First-principles data

Within PBEsol, ThTc2Si2 (I4/mmm) (ε_biax = +0.8% in the (001) plane) (remark: without LO-TO splitting) is found to have a top zone-centre optical mode of 385 1/cm.
SnPb4Ge5 (Imm2) was studied in PET-OMat-S (machine-learned potential) (remark: without LO-TO splitting), where its top zone-centre optical mode equals 196 1/cm.
Within MACE-MPA-0 (machine-learned potential), HfNb3 (P2/m) (remark: without LO-TO splitting) is found to have a top zone-centre optical mode of 161 1/cm.
Within LDA, TaC (P63/mmc) (remark: without LO-TO splitting) is found to have a top zone-centre optical mode of 731 1/cm.
Within AM05, L21 YAu2In (remark: without LO-TO splitting) is found to have a top zone-centre optical mode of 152 1/cm.
Within PBE+D3(BJ), MoSeTe (P-6m2) (remark: without LO-TO splitting) is found to have a top zone-centre optical mode of 337 1/cm.
Within MACE-MPA-0 (machine-learned potential), Th3P4-type Zr3N4 (remark: without LO-TO splitting) is found to have a top zone-centre optical mode of 599 1/cm.
Within SevenNet-0 (machine-learned potential), WMo2N3 (P-3m1) (remark: without LO-TO splitting) is found to have a top zone-centre optical mode of 710 1/cm.
Within MACE-MPA-0 (machine-learned potential), theta-TaN (ε_biax = -2% in the (0001) plane) (remark: without LO-TO splitting) is found to have a top zone-centre optical mode of 487 1/cm.
Within PBEsol, C16 Zr2Rh (ε_biax = -1.5% in the (001) plane) (remark: without LO-TO splitting) is found to have a top zone-centre optical mode of 209 1/cm.
Within SevenNet-l3i5 (machine-learned potential), BaSn3 (Pm-3m) (remark: without LO-TO splitting) is found to have a top zone-centre optical mode of 105 1/cm.
GaP (R-3m) was studied in PBEsol (remark: without LO-TO splitting), where its top zone-centre optical mode equals 459 1/cm. In experiments on GaP (zinc blende, F-43m), the highest zone-centre phonon is 367 cm⁻¹ (Raman spectroscopy).
Within LDA, Mg8S3Se3Te2 (P3m1) (remark: without LO-TO splitting) is found to have a top zone-centre optical mode of 394 1/cm.
Pb6C5Ge (P31m) was studied in MACE-MPA-0 (machine-learned potential) (remark: without LO-TO splitting), where its top zone-centre optical mode equals 403 1/cm.
Within MACE-MPA-0 (machine-learned potential), ScGaAlN3 (I4mm) (remark: without LO-TO splitting) is found to have a top zone-centre optical mode of 620 1/cm.
Within MACE-MPA-0 (machine-learned potential), CdGeCO (P3m1) (remark: without LO-TO splitting) is found to have a top zone-centre optical mode of 744 1/cm.
Within LDA, Si2CGe (I-42d) (remark: without LO-TO splitting) is found to have a top zone-centre optical mode of 713 1/cm.
CoAl2B6 (R-3m) was studied in MACE-MPA-0 (machine-learned potential) (remark: not the ground state; without LO-TO splitting), where its top zone-centre optical mode equals 701 1/cm.
Cd5SeTe4 (I4/mmm) was studied in PET-OMAD-S (machine-learned potential) (remark: without LO-TO splitting), where its top zone-centre optical mode equals 145 1/cm.
Within PBEsol, AlBNAs (R3m) (ε_biax = -0.75% in the (10-10) plane) (remark: without LO-TO splitting) is found to have a top zone-centre optical mode of 880 1/cm.
Cu2InGaO4 (P-3m1) (ε_biax = +1.6% in the (10-10) plane) was studied in PET-OMat-S (machine-learned potential) (remark: without LO-TO splitting), where its top zone-centre optical mode equals 656 1/cm.
Ge3TiO8 (P2/m) (fixed Ge3SiO8 cell) was studied in PBEsol (remark: without LO-TO splitting), where its top zone-centre optical mode equals 904 1/cm.
Within PBEsol, RuPt (P4/mmm) (ε_biax = +0.8% in the (001) plane) (remark: without LO-TO splitting) is found to have a top zone-centre optical mode of 209 1/cm.
LiLaPbP2 (Pmmm) was studied in PET-OMat-S (machine-learned potential) (remark: without LO-TO splitting), where its top zone-centre optical mode equals 342 1/cm.
TaRe (Cmmm) (-0.5% strain applied along the [010] axis) was studied in PBE (remark: without LO-TO splitting), where its top zone-centre optical mode equals 201 1/cm.
Within PET-MAD-S 1.6 (machine-learned potential), CdHgSe2 (P3m1) (ε_biax = -4.5% in the (11-20) plane, all other strains zero) (remark: without LO-TO splitting) is found to have a top zone-centre optical mode of 210 1/cm.
LaYNb2O8 (C2) was studied in MACE-MPA-0 (machine-learned potential) (remark: without LO-TO splitting), where its top zone-centre optical mode equals 767 1/cm.
Within MACE-MPA-0 (machine-learned potential), MnMgSe2 (R3m) (remark: not the ground state; without LO-TO splitting) is found to have a top zone-centre optical mode of 259 1/cm.
BaCaF2Cl2 (R-3m) was studied in PET-MAD-S 1.6 (machine-learned potential) (remark: without LO-TO splitting), where its top zone-centre optical mode equals 283 1/cm.
MnCdC2O6 (R-3) was studied in PET-OMat-S (machine-learned potential) (remark: without LO-TO splitting), where its top zone-centre optical mode equals 1375 1/cm.
BeCd2S2Se (P3m1) was studied in PBE (remark: without LO-TO splitting), where its top zone-centre optical mode equals 589 1/cm.
L21 TiAlRu2 was studied in PBE (remark: without LO-TO splitting), where its top zone-centre optical mode equals 318 1/cm.